Calculated properties

| crystal | space group | case | functional | remark | result | observed |
|---|---|---|---|---|---|---|
| RbMgTlF₄ | I4mm | +2.4% biaxial (001) strain at constant perpendicular cell length | r²SCAN+D4 | - | total (electronic + ionic) dielectric constant 17.0 | - |
| In2Al2PAs3 | P3m1 | +1.2% biaxial strain in the (10-10) plane | PBEsol | - | ΔE vs. the undeformed cell 2.824 meV atom⁻¹; mean in-plane stress σ∥ (positive = tensile) 1.510 GPa | - |
| CaSnTe₂ | P4/mmm | - | SOGGA11 | - | elastic stiffness c44 9.13 GPa; VRH Poisson's ratio 0.290; longitudinal acoustic velocity (polycrystalline average) 3.798 km/s; polycrystalline transverse sound velocity 2.066 km/s; Debye temperature from elastic constants 217.0 K | - |
| ordered In₀.₅Ga₀.₅N | Cm | - | LDA | - | average volume per atom 13.1 A^3/atom | - |
| Ta₂Nb₂CN | Imm2 | - | PBEsol | doubtful | ρ(300 K) 101.2 μΩ cm | - |
| CdPbAs₂ | P-4m2 | - | PBEsol | - | compression modulus 49 GPa | - |
| CaAgSeCl | R-3m | +3% (0001) biaxial strain | r²SCAN+D3(BJ) | - | lowest Γ-point phonon frequency excluding acoustic modes (imaginary reported as negative) 47.12 cm⁻¹ | - |
| chalcopyrite CuGaSe2 | I-42d | at 1 GPa | r²SCAN0 | - | calculated band gap 2.29 eV | CuGaSe2 (chalcopyrite, I-42d) at ambient pressure: band gap = 1.68 eV (300 K) |
| niobium disulfide (NbS₂) | R-3m | - | LDA | - | mean density of states in a window of roughly ±0.4 eV centred on EF 0.522 states/eV per atom | - |
| NaLiCdO₂ | P3m1 | -3% (11-20) biaxial strain | PBEsol | without LO-TO splitting | highest Γ-point phonon frequency 502 cm⁻¹ | - |
| brannerite-type manganese metavanadate | C2/m | - | r²SCAN | without LO-TO splitting | highest Γ-point phonon frequency 842 cm⁻¹ | - |
| La₂AuGe | Amm2 | - | PET-OMat-S (machine-learned potential) | - | average volume per atom 28.0 A^3/atom | - |
| potassium dichloroiodate (KICl₂) | P6₃/mmc | - | HSE06 | - | ΔEf -1.19 eV per atom | - |
| cadmium metaarsenate (CdAs₂O₆) | P-31m | at the lattice parameters of MgAs₂O₆ | HSE06 | - | calculated minimum direct band gap 5.378 eV | - |
| ordered Ga₀.₆₂₅In₀.₃₇₅As | P3m1 | - | r²SCAN | - | volumetric mass density 5.392 g/cm^3; average distance from each atom to its closest neighbor 2.497 Å; lattice parameter along the a axis 4.110 Å; cell length c 27.21 Å; As-site bond length averaged over the 4 nearest neighbours 2.530 Å | - |
| Ba₂IrCu | R3m | - | rSCAN | doubtful: it includes the strain energy of another functional's geometry | ΔEf -0.15 eV per atom | - |
| La₃PS₂ | Immm | - | HSE06 | - | average volume per atom 26.0 A^3/atom | - |
| Cu₂GeS₂Se | Imm2 | +0.5% (001) biaxial strain | r²SCAN | - | lattice parameter along the a axis 3.849 Å; cell parameter along the b axis 11.32 Å; cell length c 5.346 Å; volumetric mass density 4.888 g/cm^3; average distance from each atom to its closest neighbor 2.283 Å; shortest center-to-vertex distance in the Ge coordination polyhedron 2.228 Å | - |
| Mg₂ScPd₂ | C2/m | uniaxial [001] strain of +1.6% | PBEsol | - | lattice parameter along the a axis 7.953 Å; cell parameter along the b axis 4.487 Å; cell length c 5.572 Å; volumetric mass density 5.898 g/cm^3; average distance from each atom to its closest neighbor 2.731 Å; shortest center-to-vertex distance in the Mg coordination polyhedron 2.715 Å | - |
| NaBeSb | P6₃/mmc | - | LDA | - | total (electronic + ionic) dielectric constant 14.9 | - |
| YV₂Al₄ | I4/mmm | at the lattice parameters of YNb₂Al₄ | r²SCAN | - | ρ(300 K) 38.0 μΩ cm | - |
| lanthanum niobate (LaNbO₄) | P2/c | at the lattice parameters of LuNbO₄ | r²SCAN+D3(BJ)-ATM | without LO-TO splitting | highest Γ-point phonon frequency 862 cm⁻¹ | unstrained LaNbO4 (monoclinic fergusonite, C2/c): highest zone-centre phonon = 803.4 cm⁻¹ (powder, 300 K, Raman spectroscopy) |
| MgPb2Ge2S5 | R3m | on the lattice of MgPb2Sn2S5 | HSE06 | - | calculated band gap 1.53 eV | - |
| CaCu₂P₂ | I4/mmm | - | HSE06 | - | lowest Γ-point phonon frequency excluding acoustic modes (imaginary reported as negative) -89.63 cm⁻¹ | - |
| RbKSb₂S₄ | C2 | +0.8% (001) biaxial strain | HSE06 | - | lattice parameter along the a axis 9.051 Å; cell parameter along the b axis 9.823 Å; cell length c 6.898 Å; volumetric mass density 3.152 g/cm^3; average distance from each atom to its closest neighbor 2.647 Å; shortest center-to-vertex distance in the Rb coordination polyhedron 3.333 Å | - |
| ordered Zn₀.₅Hg₀.₅Se | Cm | - | SCAN | doubtful: the gap is so narrow that the bands may be inverted | harmonic mean of the directional hole effective masses 0.081 m₀ | - |
| Ag₂AsOF₅ | Imm2 | - | TM | - | calculated minimum direct band gap 1.259 eV | - |
| FrBiCl₆ | R-3 | - | HSE06 | - | calculated band gap 2.20 eV | - |
| GaAlAsSb | P3m1 | - | PBEsol on HSE06 bands+SOC | - | orientation-averaged electron mobility at room temperature 2191 cm2/V·s; basal-plane electron mobility at room temperature 2459 cm2/V·s; c-axis component of the electron mobility tensor at room temperature 1654 cm2/V·s; 300 K electron mobility averaged within the strain plane 2459 cm2/V·s; μe,⊥(300 K) along the strain-plane normal 1654 cm2/V·s; hole mobility μh at room temperature (averaged over directions) 1319 cm2/V·s | - |
| LuCoPO | P4/nmm | +1.5% biaxial strain in the (001) plane, other dimensions held | r²SCAN | - | lowest Γ-point phonon frequency excluding acoustic modes (imaginary reported as negative) 55.31 cm⁻¹ | - |
| MgZnLa₄N₄ | Cmmm | - | PET-OMAD-S (machine-learned potential) | - | Debye temperature from elastic constants 297.1 K | - |
| zircon-type scandium vanadate | - | - | PBEsol | - | ΔEf -2.97 eV per atom | - |